Within HSE, O12Ti6V (P1) is found to have a computed bandgap of 1.52 eV.
Within r2SCAN+U, GaMo2O6 (Pc) is found to have a site magnetic moment (max.) of 1.07 Bohr magnetons and a volume magnetization μ0M of 0.00 T.
Ni2O5Y2 (I4/mmm) was studied in r2SCAN+U, where its crystal density equals 5.50 g cm⁻³ and its formation energy ΔEcp relative to the most competing phases equals 278 meV/atom.
AsNiSc (F-43m) was studied in r2SCAN+rVV10, where its computed smallest valence-to-conduction band separation at the same k-point equals 1.36 eV.
Al2Mg2O5 (C2/m) was studied in r²SCAN, where its formation energy equals -3.16 eV atom⁻¹.
Within PBEsol+DMFT at 600 K with a fixed double counting, Lu2Fe3Si4 (Cmcm) (double counting: fixed, bands: pbesol, kelvin: 600) is found to have a smaller of the magnetic-ion shares of the valence and conduction band edge states in DMFT, taken as 0 when no gap exists or a wide band sets it of 0.00 %.
Within r²SCAN, ThNi2Al3 (P6/mmm) is found to have a formation energy of -0.67 eV atom⁻¹.
Within r²SCAN, Al2C2Cr3LiO12 (R-3) is found to have a formation energy of -2.27 eV atom⁻¹.
In the lab, O3RuSr (orthorhombic perovskite, Pnma) shows a bulk modulus of 192 GPa (powder, 300 K, high-pressure XRD equation of state). O3RuSr (P6_3/mmc) was studied in r²SCAN, where its bulk modulus K equals 133 GPa.
As4Sn (I4_1/a) was studied in r²SCAN, where its crystal density equals 5.57 g cm⁻³, its formation energy ΔEcp relative to the most competing phases equals 263 meV/atom, its atomisation energy per atom equals 2.70 eV atom⁻¹ and its DOS at the Fermi level equals 0.28 per eV per atom.
Within r²SCAN, CoFeSiTi (F-43m) is found to have a shear elastic modulus of 128 GPa and a Young's modulus E of 318 GPa.
PbPd9 (112) (P4/mmm) was studied in r²SCAN, where its surface energy σ equals 1.51 J m⁻².
Pd2S (I4_1/amd) was studied in r2SCAN+rVV10, where its atomic volume equals 16.5 Å3/atom.
Within r2SCAN+rVV10, CuTiSbS4 (Pnma) is found to have a formation energy of -0.80 eV atom⁻¹.
CoMn2S3 (Immm) was studied in r2SCAN+rVV10, where its magnetic moment equals 0.00 μ_B/atom.
MnMo2W2 (Cmme) was studied in r²SCAN, where its atomic volume equals 15.5 Å3/atom.
Within r²SCAN, NiSi2Tc (P2_1) is found to have a formation energy of -0.47 eV atom⁻¹.
Fe3Sb7O14Br2 (R3) was studied in r2SCAN+U+rVV10, by a search for non-collinear orders, where its total magnetic moment allowing for noncollinear order equals 0.00 μB per formula unit.
Within r²SCAN, the (023) surface of MnFeAs (Cmc21) is found to have a surface energy σ of 1.03 J m⁻².
Ba2HfNb4O9 (P4/mmm) (double counting: following, bands: r2scan, kelvin: 600) was studied in r2SCAN+DMFT at 600 K, where its smaller of the magnetic-ion shares of the valence and conduction band edge states in DMFT, taken as 0 when no gap exists or a wide band sets it equals 0.00 %.
Within r²SCAN, AlIrSi (101) (Pnma) is found to have an E_vac − EF of 4.04 eV.
CoSn4 (Ccce) was studied in PBEsol+DMFT at 600 K with a fixed double counting, paramagnetic, where its computed paramagnetic-phase band gap from dynamical mean-field theory equals 0.0 eV, its ratio of the DMFT effective mass to the band mass equals 1.17, its coefficient of the T-linear electronic heat capacity per formula unit in DMFT equals 6.9 mJ/(mol K²), its maximum DMFT instantaneous local moment √⟨m_z²⟩ equals 1.36 Bohr magnetons and its largest screened local moment along one axis from paramagnetic DMFT equals 0.13 Bohr magnetons.
Within r²SCAN, Mo5N6 (P6_3/mcm) (spin polarisation off) is found to have a shear elastic modulus of 220 GPa and a Young's modulus E of 538 GPa.
Ni7Sn7Ta6 (2-1-13) (R3) (spin polarisation off) was studied in r²SCAN, where its surface energy σ equals 2.00 J m⁻².
La3Mg4O21Sb5 (120) (P1) was studied in r²SCAN, where its surface energy σ equals 1.36 J m⁻².
AsCaZr (I4/mmm) was studied in r²SCAN, where its atomic volume equals 23.2 Å3/atom.
CoMnSi2Y (P4/nmm) (double counting: fixed, bands: r2scan, kelvin: 600) was studied in r2SCAN+DMFT at 600 K with a fixed double counting, where its smaller of the magnetic-ion shares of the valence and conduction band edge states in DMFT, taken as 0 when no gap exists or a wide band sets it equals 0.00 %.
CsF40In6N2O4RbSc6 (P-1) was studied in r²SCAN, where its crystal density equals 3.62 g cm⁻³, its formation energy ΔEcp relative to the most competing phases equals 16 meV/atom and its atomisation energy per atom equals 4.70 eV atom⁻¹.
Within HSE, F6ScY (Fm-3m) is found to have a computed bandgap of 9.37 eV.
Within r²SCAN, AuNi2 (P-1) is found to have a formation energy of 0.08 eV atom⁻¹.
Within r²SCAN, CaCuMgVSe4 (P21/m) (remark: the magnetic order is undecided) is found to have a site magnetic moment (max.) of 1.97 Bohr magnetons, a volume magnetization μ0M of 0.13 T and an E(lowest non-FM order) − E(FM) of 0.0 meV per magnetic atom.
Mn2Sb2Sr3Te2 (R-3m) was studied in r2SCAN+rVV10, where its bulk modulus K equals 42 GPa.